Compound, Space group, observed, Method, V/N [Å3/atom]
monoclinic BFKO4P, "Cc, No. 9", -, DFT (r2SCAN), 12.9
Al2Se5, C2/m, -, r2SCAN+rVV10, 24.9
V2Mo2O11, R-3m, -, r2SCAN+rVV10, 13.7
tetragonal LaN4PZn2, "I-42m, No. 121", -, DFT (r2SCAN), 11.9
hexagonal GaLa3MnSe7, "P6_3, No. 173", "volume = 25.68 Å³/atom (293 K, diffraction)", r2SCAN+rVV10, 25.6
Ge5Te6, R-3m, -, r2SCAN+rVV10, 27.0
triclinic K2MgMo2O8·2H2O, "P-1, No. 2", -, DFT (r2SCAN), 13.1
tetragonal BaFe2P2, "I4/mmm, No. 139", volume = 18.35 Å³/atom (diffraction), DFT (r2SCAN), 19.3
rhombohedral CrMoO3, "R-3, No. 148", -, r2SCAN+U, 10.8
orthorhombic CuHfS5Sr2, "Cmc2_1, No. 36", -, DFT (r2SCAN), 22.2
cubic N2W, "Fd-3m, No. 227", N2W (R-3m): volume = 13.18 Å³/atom (diffraction), DFT (r2SCAN), 25.6
zircon-type O4SiU, -, volume = 12.77 Å³/atom (diffraction), r2SCAN+U, 12.8
rhombohedral FeMg2O6Pt, "R3, No. 146", -, r2SCAN+U, 10.5
monoclinic IrTe2, "C2/m, No. 12", "IrTe2 (C2): volume = 23.77 Å³/atom (100 K, diffraction)", DFT (r2SCAN), 24.3
CuInGeS4, I-4, -, DFT (r2SCAN), 22.4
Zr5Te6, P-3m1, -, r2SCAN+rVV10, 25.8